Task: estimate the r²SCAN+D3(BJ)-ATM result for RbScC₂S₄O₂ (space group P1̄) (remark: doubtful: it includes the strain energy of another functional's geometry).
Answer: excess enthalpy over a mechanical mixture of R3̄ RbScC₂O₆ and R3̄ RbScC₂S₆ 7.954 meV atom⁻¹

Task: estimate the HSE result for CaBr₃ (space group P1̄).
Answer: calculated E_g^dir 3.124 eV

Task: estimate the BEEF-vdW result for MoCu₂ (space group R3̄m).
Answer: ΔE_f 0.27 eV atom⁻¹

Task: estimate the vdW-DF3-opt2 result for TaCo₂P₂ (space group P3̄m1).
Answer: volume per atom 13.0 Å3/atom

Task: estimate the r²SCAN result for NiZnAs (space group P4/nmm).
Answer: lattice parameter a 3.944 Å, unit-cell parameter c 5.523 Å, density 7.691 g/cm3 and avg. NN distance r_NN 2.451 Å

Q: What does GGA-PBEsol give for layered LiMoO2 (space group R-3m) (at 4 GPa)?
A: The mean density of states in a window of roughly ±0.2 eV centred on E_F is 0.235 states/eV per atom and the average band velocity magnitude at E_F is 6.703 10⁵ m/s.

Q: What does GGA-PBEsol give for Pt₂AsP₃ (space group P2₁)?
A: The volume per atom is 16.0 Å3/atom.

Q: What does r²SCAN give for rock salt TaC (under uniaxial strain of +4.5% in the [110] direction, other dimensions fixed)?
A: The mean density of states in a window of roughly ±0.2 eV centred on E_F is 0.316 states/eV per atom, the average band velocity magnitude at E_F is 9.517 10⁵ m/s, the Drude plasma energy ħω_p averaged over directions is 8.161 eV, the orientation-averaged ρλ product is 7.231 10⁻¹⁶ Ω m², the energy difference ΔE with respect to the unstrained lattice is 38.48 meV atom⁻¹ and the uniaxial stress (+ tensile, − compressive) is 23.86 GPa.
In experiments on unstrained TaC (Fm-3m), the plasma energy is 7.9 eV (fit to optical phase data).